Computed values

tetragonal Li2SrGeS4 (space group I-42m, No. 121), chlorine incorporated on the sulfur sublattice, under +0.8% of biaxial strain in the (001) plane, 6.25% Cl | LDA | cell length a 6.505 Å | unit-cell edge length c 7.547 Å | mean distance between the dopant and its 3 nearest neighbours 2.509 Å | volume change per atom 0.451 %
orthorhombic TaNbN2 (space group Pmm2, No. 25), carbon incorporated on the nitrogen sublattice (next to 4 Nb and 2 Ta), 12.5% C | PBEsol | cell length a 2.858 Å | unit-cell parameter b 2.942 Å | unit-cell edge length c 5.096 Å | mean distance between the dopant and its 6 nearest neighbours 2.214 Å | volume change per atom 0.548 %
trigonal GaAs (space group P3m1, No. 156) | PBEsol | cell length a 3.994 Å | unit-cell edge length c 6.582 Å
hexagonal BaAgAs (space group P6_3/mmc, No. 194), selenium incorporated on the arsenic sublattice, 1 in 8 | r2SCAN | cell length a 4.630 Å | unit-cell edge length c 9.041 Å | mean distance between the dopant and its 3 nearest neighbours 2.826 Å | volume change per atom 0.620 %
HfGa2-type TiAl2, niobium incorporated on the titanium sublattice, 1 in 8 | PBEsol | cell length a 3.936 Å | unit-cell edge length c 24.17 Å | mean distance between the dopant and its 12 nearest neighbours 2.826 Å | volume change per atom 0.246 %
α-cristobalite SiO2 | PBEsol | cell length a 5.046 Å | unit-cell edge length c 7.037 Å | mass density 2.227 g/cm³ | mean nearest-neighbor separation 1.620 Å | average distance d_avg from Si to the 4 nearest atoms 1.620 Å; vs experiment: a = 4.97, c = 6.93 Å (low cristobalite), density 2.3 g/cm³ (cristobalite, tetragonal)
rhombohedral ScZnAlO4 (space group R3m, No. 160), copper incorporated on the zinc sublattice, 1 in 4 | PBEsol | cell length a 3.216 Å | unit-cell edge length c 25.26 Å | mean distance between the dopant and its 4 nearest neighbours 1.978 Å | volume change per atom -0.163 %
orthorhombic Hg2ZnTe3 (space group Imm2, No. 44) | r2SCAN | cell length a 4.529 Å | unit-cell parameter b 13.59 Å | unit-cell edge length c 6.435 Å
tetragonal SrNi2Ge2 (space group I4/mmm, No. 139) | PBEsol | cell length a 4.132 Å | unit-cell edge length c 10.16 Å | mass density 6.705 g/cm³ | mean nearest-neighbor separation 2.530 Å | minimum nearest-neighbour distance 2.351 Å; vs experiment: a = 4.17, c = 10.25 Å
EuGe2-type CaSi2 | PBEsol | cell length a 3.879 Å | unit-cell edge length c 4.816 Å; vs experiment: a = 3.85, c = 5.2 Å (diffraction)
monoclinic BiBr3 (space group C2/m, No. 12) | PBE+D3(BJ) | cell length a 7.154 Å | unit-cell parameter b 12.39 Å | unit-cell edge length c 6.846 Å | mass density 5.233 g/cm³ | mean nearest-neighbor separation 2.885 Å | conventional unit cell angle β 110.1 deg; vs experiment: BiBr3 (P21/c): density 5720 kg/m³, or 5.72 g/cm³ (298 K)
In4GaP3As2 (space group P1) | PBE | cell length a 4.206 Å | unit-cell parameter b 7.303 Å | unit-cell edge length c 9.420 Å | mass density 4.849 g/cm³ | mean nearest-neighbor separation 2.536 Å | average distance d_avg from Ga to the 4 nearest atoms 2.478 Å
AlZn (space group P-6m2), In substituting for Al, 1 in 18 | PBEsol | cell length a 2.811 Å | unit-cell edge length c 4.591 Å | mean distance between the dopant and its 12 nearest neighbours 2.880 Å | volume change per atom 1.610 %
orthorhombic W4MoN5 (space group Amm2, No. 38) | PBE | cell length a 2.901 Å | unit-cell parameter b 2.871 Å | unit-cell edge length c 24.84 Å
CaCu5-type YNi5 | PBEsol | cell length a 4.808 Å | unit-cell edge length c 3.899 Å | mass density 8.135 g/cm³ | mean nearest-neighbor separation 2.457 Å | average distance d_avg from Ni to the 6 nearest atoms 2.395 Å; vs experiment: a = 4.883, c = 3.967 Å (diffraction), density 7.76 g/cm³ (CaCu5 type, X-ray density from lattice constants)
monoclinic AlIn2GaP4 (space group Pm, No. 6) | r2SCAN | cell length a 6.596 Å | unit-cell parameter b 3.998 Å | unit-cell edge length c 6.955 Å | conventional unit cell angle β 90.03 deg
Sr2Au2AsBi (space group Amm2) | PBEsol | cell length a 8.538 Å | unit-cell parameter b 4.648 Å | unit-cell edge length c 8.077 Å | mass density 8.839 g/cm³ | mean nearest-neighbor separation 2.904 Å | average distance d_avg from As to the 3 nearest atoms 2.688 Å
MgCd2Zn3O6 (space group Cm) | PBE | cell length a 12.30 Å | unit-cell parameter b 3.388 Å | unit-cell edge length c 8.148 Å | mass density 5.458 g/cm³ | mean nearest-neighbor separation 2.031 Å | conventional unit cell angle β 104.2 deg
TaNbC2 (space group P-6m2) | PBE | cell length a 3.110 Å | unit-cell edge length c 5.354 Å | mass density 11.03 g/cm³ | mean nearest-neighbor separation 2.238 Å | minimum nearest-neighbour distance 2.237 Å
karrooite (MgTi2O5) (space group Cmcm) | PBE | cell length a 3.747 Å | unit-cell parameter b 9.802 Å | unit-cell edge length c 10.11 Å | mass density 3.579 g/cm³ | mean nearest-neighbor separation 1.896 Å | minimum nearest-neighbour distance 1.808 Å; vs experiment: a = 3.745, b = 9.749, c = 9.991 Å (powder XRD, on the paper's own axes), density 3.58 g/cm³
trigonal In3GaTe2Se2 (space group P3m1, No. 156), bismuth incorporated on the tellurium sublattice (site 1 of 2), 1 in 8 | PBE+D3(BJ) | cell length a 4.092 Å | unit-cell edge length c 17.21 Å | mean distance between the dopant and its 3 nearest neighbours 2.930 Å | volume change per atom -0.381 %
monoclinic GaAlB4N6 (space group Cm, No. 8), tin incorporated on the aluminum sublattice, 1 in 6 | r2SCAN | cell length a 10.33 Å | unit-cell parameter b 2.744 Å | unit-cell edge length c 6.751 Å | mean distance between the dopant and its 4 nearest neighbours 2.008 Å | volume change per atom 1.867 %
trigonal InGaAlP3 (space group P3m1, No. 156) | PBEsol | cell length a 3.952 Å | unit-cell edge length c 9.722 Å | mass density 3.844 g/cm³ | mean nearest-neighbor separation 2.386 Å | minimum nearest-neighbour distance 2.352 Å
FeSi-type RuSi (space group P213) | PBEsol | cell length a 4.690 Å; vs experiment: a = 4.706 Å
In6Al, thin (100)-oriented layer, about 12 Å thick | PBE | cell length a 3.331 Å | unit-cell parameter b 9.404 Å | mean nearest-neighbor separation 3.132 Å | thickness d from the bottommost to the topmost atom 9.761 Å
monoclinic TaNb5As3P3 (space group C2, No. 5) | PBEsol | cell length a 4.786 Å | unit-cell parameter b 11.44 Å | unit-cell edge length c 7.545 Å
tetragonal Cd6SnSb (space group P4/mmm, No. 123), aluminum incorporated on the tin sublattice, 1 in 4 | PBEsol | cell length a 5.635 Å | unit-cell edge length c 5.852 Å | mean distance between the dopant and its 10 nearest neighbours 3.029 Å | volume change per atom -1.239 %
LaRhAs (space group I41md), Si substituting for As, 25% Si | r2SCAN | cell length a 4.231 Å | unit-cell edge length c 14.74 Å | mean distance between the dopant and its 3 nearest neighbours 2.318 Å | volume change per atom -0.134 %
orthorhombic W2GeSi3 (space group Aem2, No. 39), aluminum incorporated on the silicon sublattice (next to 5 Si and 5 W), 5.56% Al | LDA | cell length a 9.086 Å | unit-cell parameter b 4.544 Å | unit-cell edge length c 7.895 Å | mean distance between the dopant and its 10 nearest neighbours 2.639 Å | volume change per atom 0.370 %
tetragonal WSi2, nickel incorporated on the silicon sublattice, under -3.6% of biaxial strain in the (001) plane, 25% Ni | PBEsol | cell length a 3.089 Å | unit-cell edge length c 8.167 Å | mean distance between the dopant and its 10 nearest neighbours 2.602 Å | volume change per atom 2.838 %
monoclinic SrPd2As2 (space group P2/m, No. 10), platinum incorporated on the palladium sublattice, 1 in 12 | r2SCAN | cell length a 4.281 Å | unit-cell parameter b 4.306 Å | unit-cell edge length c 5.497 Å | mean distance between the dopant and its 4 nearest neighbours 2.551 Å | volume change per atom 0.106 %
skutterudite CoAs3 (space group Im-3) | PBE | cell length a 8.267 Å; vs experiment: a = 8.206 Å (skutterudite, 298 K)